First-principles data

## LaIrP (space group I4₁md, no. 109), under biaxial strain of -2.25% in the (110) plane
r2SCAN results
unit-cell edge length a: 4.176 Å
lattice parameter c: 13.94 Å
density: 9.902 g/cm3
mean NN distance: 2.599 Å
shortest bond length from Ir to its first coordination sphere: 2.366 Å
maximum distance from Ir to its first-shell neighbors: 2.370 Å
expt.: unstrained LaIrP (I41md): a = 4.149, c = 14.278 Å (X-ray diffraction)